Crystal & Symmetry & Case & Theory & Volume [Å³ per atom] & expt. \\
\hline
Zr$_{2}$N$_{2}$S & P$\bar{3}$m1 & ε_[0001] = -0.8%, uniaxial & MACE-MPA-0+D3(BJ) (machine-learned potential) & 14.4 & unstrained Zr2N2S (P-3m1): volume 14.43 Å³/atom (diffraction) \\
HfIr3 & Pm-3m & - & MS-PBEl & 15.0 & volume 15.23 Å³/atom (diffraction) \\
Ru$_{3}$Si$_{2}$ & P$\bar{3}$m1 & - & PET-OMAD-S (machine-learned potential) & 13.7 & - \\
Ta$_{4}$ZnGeC$_{2}$ & P$\bar{6}$m2 & - & r2SCAN meta-GGA & 14.2 & - \\